DFT results

PET-OMATPES (a learned potential that was trained on r2SCAN), at its own relaxed structure and not DFT's run on CuAl2-type iron hemiboride finished: V/N = 9.1 Å³ per atom [lab value: volume = 9.24 Å³/atom (diffraction)]
LAK run on SnCs2P2Se6 (space group P21/c) (remark: it relaxed far from the starting structure) finished: V/N = 35.2 Å³ per atom [lab value: volume = 32.97 Å³/atom (293 K, diffraction)]
DFT (PBEsol) run on MnGeAs2 (space group I-42d) finished: V/N = 22.4 Å³ per atom
DFT-LDA run on InMnNi2 (space group Fm-3m) finished: V/N = 12.7 Å³ per atom [lab value: volume = 13.96 Å³/atom (diffraction)]